WNbMo2 in P2/m, No. 10
functional: DFT-PBEsol
density of states within about 0.2 eV of the Fermi level: 0.457 states/eV per atom
mean Fermi velocity: 7.576 10⁵ m/s
Drude plasma energy (mean over directions): 7.383 eV
resistivity times mean free path, ρλ (mean over directions): 8.390 10⁻¹⁶ Ω m²

rock-salt TiN in Fm-3m
functional: rSCAN
density of states within about 0.2 eV of the Fermi level: 0.409 states/eV per atom
mean Fermi velocity: 7.275 10⁵ m/s

Ti in Fm-3m, No. 225
functional: DFT-PBE
density of states within about 0.2 eV of the Fermi level: 1.718 states/eV per atom
mean Fermi velocity: 3.392 10⁵ m/s
shear modulus (Hill average): 36.90 GPa
Young's modulus (Hill average): 99.31 GPa
elastic constant C11: 132.3 GPa
elastic constant C12: 94.82 GPa
experiment: Ti (P63/mmc): shear modulus 43.4 GPa (single crystal, Hill average of measured single-crystal constants), Young's modulus 110 GPa (annealed)

BaFe2HfO6 in P4/mmm, No. 123
functional: revTPSS
density of states within about 0.2 eV of the Fermi level: 0.465 states/eV per atom
spin polarisation near the Fermi level: -64.75 %
largest spin moment on one atom: 1.096 μB